Simulation summary

crystal; space group; system; functional; result; measured
rhombohedral Li2TaBiO6; R3, #146; -; HSE; "a 5.202 angstrom; cell parameter along the c axis 13.97 angstrom; ρ 7.606 g/cc; nearest-neighbor distance averaged over all atoms 1.970 angstrom"; -
KAuO2; Cmcm; -; r²SCAN; "a 4.232 angstrom; b 11.99 angstrom; cell parameter along the c axis 6.009 angstrom; ρ 5.839 g/cc; nearest-neighbor distance averaged over all atoms 2.172 angstrom; smallest first-neighbour distance of oxygen 2.006 angstrom"; KAuO2 (Pmmm): density 7.06 g/cm³ (X-ray powder diffraction)
tetragonal MgYSn2; P4/mmm, #123; -; r²SCAN; "a 4.755 angstrom; cell parameter along the c axis 4.362 angstrom; ρ 5.904 g/cc; nearest-neighbor distance averaged over all atoms 3.226 angstrom"; -
orthorhombic Y2B3C; Imm2, #44; -; r²SCAN; "a 3.167 angstrom; b 7.840 angstrom; cell parameter along the c axis 5.485 angstrom; ρ 5.420 g/cc; nearest-neighbor distance averaged over all atoms 2.088 angstrom"; -
tetragonal Zr4CdGa; I422, #97; under uniaxial strain of -2% in the [110] direction; r²SCAN; "a 6.861 angstrom; cell parameter along the c axis 5.436 angstrom; ρ 7.100 g/cc; nearest-neighbor distance averaged over all atoms 2.846 angstrom; smallest first-neighbour distance of gallium 2.718 angstrom; largest Ga–ligand distance in the first coordination shell 2.957 angstrom"; -
InGaSb2O8; P-1; -; r²SCAN; "a 4.709 angstrom; b 5.622 angstrom; cell parameter along the c axis 5.649 angstrom; ρ 6.678 g/cc; nearest-neighbor distance averaged over all atoms 1.985 angstrom"; -
trigonal S; P3_221, #154; under uniaxial strain of +1.5% in the [0001] direction; HSE06+D3; "a 8.004 angstrom; cell parameter along the c axis 4.391 angstrom; ρ 1.967 g/cc; nearest-neighbor distance averaged over all atoms 2.048 angstrom; smallest first-neighbour distance of sulfur 2.047 angstrom; largest S–ligand distance in the first coordination shell 2.051 angstrom"; unstrained S (rhombic α, Fddd): density 2.07 g/cm³ (293 K)
monoclinic In3GaAs3Sb; Cm, #8; -; r²SCAN; "a 14.39 angstrom; b 4.317 angstrom; cell parameter along the c axis 7.486 angstrom; ρ 5.514 g/cc; nearest-neighbor distance averaged over all atoms 2.587 angstrom; interaxial angle β in the conventional cell 99.95 deg"; -
Cd2Hg2ZnSe5; Cm; -0.75% biaxial strain in the (001) plane; r²SCAN; "a 14.08 angstrom; b 4.240 angstrom; cell parameter along the c axis 10.52 angstrom; ρ 6.537 g/cc; nearest-neighbor distance averaged over all atoms 2.575 angstrom; smallest first-neighbour distance of cadmium 2.641 angstrom"; -
monoclinic BaP3; C2/m, #12; under biaxial strain of +3% in the (100) plane; r²SCAN; "a 11.52 angstrom; b 7.925 angstrom; cell parameter along the c axis 4.921 angstrom; ρ 3.702 g/cc; nearest-neighbor distance averaged over all atoms 2.465 angstrom; smallest first-neighbour distance of phosphorus 2.191 angstrom"; -
monoclinic Ag10InSn; C2/m, #12; -; r²SCAN; "a 8.493 angstrom; b 8.479 angstrom; cell parameter along the c axis 6.408 angstrom; ρ 10.01 g/cc; nearest-neighbor distance averaged over all atoms 2.899 angstrom; interaxial angle β in the conventional cell 109.3 deg"; -
tetragonal TaAs; I4_1md, #109; under uniaxial strain of +1% in the [001] direction; r²SCAN; "a 3.430 angstrom; cell parameter along the c axis 11.86 angstrom; ρ 12.18 g/cc; nearest-neighbor distance averaged over all atoms 2.617 angstrom; smallest first-neighbour distance of tantalum 2.617 angstrom; largest Ta–ligand distance in the first coordination shell 2.619 angstrom"; unstrained TaAs (tetragonal I4_1md, I41md): a = 3.438, c = 11.648 Å (300 K, synchrotron powder XRD)